Simulation summary

According to MS-B86bl, HfS₄W (P6̄m2) has a density of states within about 0.2 eV of the Fermi level of 0.205 states/eV per atom.
According to PBEsol, Co₂P₂Zr (P3̄m1) (uniaxial strain ε = +2% along [112̄0]) has a density of states within about 0.2 eV of the Fermi level of 0.828 states/eV per atom, an energy relative to the unstrained cell of 3.294 meV/atom and a uniaxial stress, positive in tension of 3.943 GPa.
According to r²SCAN, Al₃Li (Cmmm) (constrained to the ZnAl₃ lattice) has a density of states within about 0.2 eV of the Fermi level of 0.367 states/eV per atom, a mean Fermi velocity of 11.23 10⁵ m/s, a Drude plasma energy (mean over directions) of 9.798 eV and a resistivity times mean free path, ρλ (mean over directions) of 6.695 10⁻¹⁶ Ω m².
According to PBEsol+SOC, GeInSb₂ (R3̄m) has a density of states within about 0.2 eV of the Fermi level of 0.511 states/eV per atom and a mean Fermi velocity of 9.644 10⁵ m/s.
According to HSE03, RuCoNiAl3 (P4mm) (+2% biaxial strain in the (110) plane) has a density of states within about 0.2 eV of the Fermi level of 0.227 states/eV per atom, an energy relative to the unstrained cell of 11.96 meV/atom and a mean in-plane stress, positive in tension of 7.542 GPa.
According to GAM, Ga3AsSb2 (P3m1) has a density of states within about 0.2 eV of the Fermi level of 0.044 states/eV per atom.
According to LDA, Al2N (R-3m) has a density of states within about 0.2 eV of the Fermi level of 0.179 states/eV per atom.
According to HSE06+D3(BJ), 1T-zirconium ditelluride (uniaxial strain ε = +3% along [11̄00]) has a density of states within about 0.2 eV of the Fermi level of 0.194 states/eV per atom, a mean Fermi velocity of 4.853 10⁵ m/s, an energy relative to the unstrained cell of 5.893 meV/atom and a uniaxial stress, positive in tension of 2.282 GPa.
At the rMS-RPBEl level, InAl3AsBi3 (R3m) shows a density of states within about 0.2 eV of the Fermi level of 0.050 states/eV per atom.
At the MS2 level, IrMo₂Rh (P4/mmm) (ε_biax = +1.6% in the (001) plane) shows a density of states within about 0.2 eV of the Fermi level of 0.500 states/eV per atom, a mean Fermi velocity of 7.037 10⁵ m/s, an energy relative to the unstrained cell of 12.43 meV/atom and a mean in-plane stress, positive in tension of 8.888 GPa.
According to PBEsol, AgAl₃Ti₂ (Cmmm) (+1.5% (010) biaxial strain, out-of-plane dimension fixed) has a density of states within about 0.2 eV of the Fermi level of 0.513 states/eV per atom, an energy relative to the unstrained cell of 5.877 meV/atom and a mean in-plane stress, positive in tension of 3.806 GPa.
According to r2SCAN+rVV10, cubic strontium ferrate(IV) (ε_biax = -1.5% in the (110) plane) has a density of states within about 0.2 eV of the Fermi level of 0.179 states/eV per atom, a spin polarisation near the Fermi level of 0.33 % and a largest spin moment on one atom of 3.253 μB. Experiment gives SrFeO3 (Pm-3m) an ordered moment of 2.96 μB (for Fe, at 2 K, by neutron diffraction, on a single crystal).
At the AM05 level, C₂LaNY₂ (P3̄m1) (ε_biax = -1% in the (0001) plane) shows a density of states within about 0.2 eV of the Fermi level of 1.074 states/eV per atom, an energy relative to the unstrained cell of 2.362 meV/atom and a mean in-plane stress, positive in tension of -2.431 GPa.
According to PBEsol, LiSnP (P63mc) has a density of states within about 0.2 eV of the Fermi level of 0.302 states/eV per atom, an elastic constant C11 of 78.85 GPa, an elastic constant C12 of 83.42 GPa, an elastic constant C13 of 3.32 GPa, an elastic constant C33 of 70.06 GPa and an elastic constant C44 of 9.40 GPa.
According to r2SCAN+SOC, Hf₂Ir (I4/mcm) has a density of states within about 0.2 eV of the Fermi level of 0.836 states/eV per atom.
At the WC level, HfRh4Zn2Si (P4/mmm) shows a density of states within about 0.2 eV of the Fermi level of 0.220 states/eV per atom.